Simulation summary

Formula & Space group & Case & Method & Remark & Result & experimental value \\
\hline
FePdPt₂ & P4/mmm & uniaxially strained by +1.5% along [110], zero transverse strain & EAM (force field) & - & E_strain 3.502 meV per atom; uniaxial tensile stress (negative in compression) 5.306 GPa & - \\
RhSn₂ & I4/mcm & constrained to the CoSn₂ lattice & r2SCAN & - & ρ × λ parallel to the c axis 19.35 10⁻¹⁶ Ω m² & - \\
Nb₃Au₂ & I4/mmm & biaxial ε∥ = +1.2%, (001) plane & r2SCAN+rVV10 & - & average DOS within approximately ±0.2 eV of the Fermi level 0.640 states/eV per atom & - \\
C49 TiSi2 & Cmcm & +3% uniaxial strain along [001] & PET-OMat-S (machine-learned potential) & - & atomic volume 14.6 Å³/atom & unstrained TiSi2 (Fddd): volume 14.14 Å³/atom (diffraction) \\
MgCu₆In & P-6m2 & - & PBEsol & - & formation enthalpy -0.03 eV atom⁻¹ & - \\
PbZnTe₂ & P-4m2 & constrained to the HgZnTe₂ lattice & HSE06 & - & calculated bandgap 0.52 eV & - \\
trigonal LiNbO₃ & - & biaxial ε∥ = -2%, (0001) plane & BLYP & - & E_strain 6.130 meV per atom; mean in-plane normal stress in the tension-positive convention -4.361 GPa & - \\
HfZr3SeTe7 & Pm & - & r2SCAN+D3(BJ) & without LO-TO splitting & highest Γ-point phonon frequency 226 1/cm & - \\